Computed values

crystal & space group & case & experiment & functional & remark & result \\
\hline
BiLaCa2O6 & R-3 & (11-20)-oriented surface, 12.0 Å film & - & HISS+SOC & - & electron affinity 3.1 eV \\
Sn5CdTe6 & C2/m & point defect V(Sn) (q = 0) (site 2 of 3), 36-atom cell, from the pure elements & - & GAM & doubtful: it includes the strain energy of another functional's geometry & formation energy 0.1 eV \\
orthorhombic perovskite cadmium metastannate & - & (100)-oriented surface, 11.2 Å film & bulk CdSnO3 (Pnma): band gap 3.0 eV (powder) & HSE03 & - & calculated smallest direct gap 2.266 eV \\
Pd2Ca4N & I4/mmm & - & - & HSE03 & - & calculated band gap 0.0 eV \\
AlGa2Sr & Pnma & (001)-oriented surface, 17.2 Å film & - & r2SCAN+SOC & doubtful: it includes the strain energy of another functional's geometry & surface energy 0.9 J/m² \\
Cu2MgSe2 & R-3m & (10-11)-oriented surface, 10.0 Å film & - & MACE-MPA-0 (machine-learned potential) & - & surface energy 0.4 J/m² \\
CuPS3 & P4_2/mnm & point defect Sb(P), 1 in 8 & - & r²SCAN & - & substitution energy 0.9 eV \\
Cu4Ag5 & P-3m1 & - & - & SevenNet-0 (machine-learned potential) & - & shear modulus (Hill average) 25.71 GPa; Young's modulus (Hill average) 71.25 GPa; elastic constant C11 159.7 GPa; elastic constant C12 96.67 GPa; elastic constant C13 73.57 GPa; elastic constant C33 136.3 GPa \\
copper(I) telluride & Cmcm & sheet, 1 layer & - & r2SCAN+D3(BJ) & - & formation energy 0.1 eV per atom \\
Bi2PoSe2 & R3m & - & - & rVV10 & - & formation energy -0.3 eV per atom \\
AgMgCl3 & P2_1/m & (010)-oriented surface, 13.0 Å film & - & HISS & - & calculated band gap 5.0 eV \\
MgHgZn6S4Se4 & Fmm2 & - & - & PBEsol & - & hole mass (harmonic mean over directions) 0.302 m_e; shear modulus (Hill average) 25.96 GPa; Young's modulus (Hill average) 68.91 GPa; highest zone-centre vibration of the computed cell 358.5 cm⁻¹; energy of mixing from HgZn3S2Se2 and MgZn3S2Se2 in the Pmm2 structure -1.597 meV/atom; Poisson's ratio (Hill average) 0.327 \\